{"formula": "RbMn₂Cl₂F₅", "sg": "No. 139", "xc": "r2SCAN meta-GGA", "energy of formation [eV/atom]": -2.43}
{"formula": "TcP", "sg": "No. 62", "xc": "r2SCAN meta-GGA", "density [g/cm³]": 7.91, "cohesive energy [eV/atom]": 5.46, "states at Fermi level [per eV per atom]": 0.69}
{"formula": "Eu3GaO6", "sg": "Cmc21", "xc": "r2SCAN meta-GGA", "density [g/cm³]": 7.33, "energy above competing phases [meV/atom]": -24, "cohesive energy [eV/atom]": 5.55}
{"formula": "LaRh₂P₂", "sg": "No. 139", "xc": "r2SCAN meta-GGA", "volume [Å³/atom]": 17.8}
{"formula": "molybdenum sesquisulfide", "sg": "No. 11", "xc": "r2SCAN+rVV10", "volume [Å³/atom]": 16.5, "experiment": "volume = 16.48 Å³/atom (diffraction)"}
{"formula": "Cs₄Mg₄Pb₃", "sg": "No. 139", "xc": "r2SCAN meta-GGA", "energy of formation [eV/atom]": -0.17}
{"formula": "La(CN)₃", "sg": "No. 176", "xc": "r2SCAN meta-GGA", "density [g/cm³]": 2.61, "energy above competing phases [meV/atom]": 477, "cohesive energy [eV/atom]": 6.12}
{"formula": "NaTl₃Be₂F₈", "sg": "No. 164", "xc": "HSE06 hybrid DFT", "energy of formation [eV/atom]": -2.68}